HfSeS (space group P3m1), 3 + 3 superlattice; r2SCAN+rVV10; calculated VBM–CBM gap: 0.65 eV
Ag3ZnPt4La2 (space group C222); r2SCAN; density: 11.74 g/cm3; average nearest-neighbor distance ⟨d_NN⟩: 2.759 Å; lattice parameter along the a axis: 5.654 Å; cell parameter along the b axis: 12.84 Å; lattice constant c: 5.640 Å; mean Zn–neighbor distance (8 nearest neighbors): 2.733 Å
SnAlCo2Fe8 (space group I4/mmm); PET-OMat-S (machine-learned potential); compression modulus: 115 GPa
AlIn2P2As (space group I-4m2); SG4 (remark: without LO-TO splitting); highest optical phonon frequency at Γ: 399 cm⁻¹
BiCoS (space group Pmn21); PBEsol+DMFT; maximum dynamically screened moment of a d shell in the paramagnetic state: 0.187 Bohr magnetons; largest instantaneous d-electron local moment: 1.387 Bohr magnetons; quasiparticle mass enhancement factor m*/m_b: 1.431
LiRbF2 (space group Cmcm); HSE06; lowest Γ-point phonon frequency excluding acoustic modes (imaginary reported as negative): 74.17 cm⁻¹
NaCdCl3 (space group Pm-3m); r2SCAN; calculated VBM–CBM gap: 2.57 eV
IrO2 (space group P42/mnm), +1% uniaxial strain along [100]; PBEsol (remark: without LO-TO splitting); highest optical phonon frequency at Γ: 749 cm⁻¹; vs expt.: unstrained IrO2 (rutile, P42/mnm): highest zone-centre phonon = 752 cm⁻¹ (Raman scattering)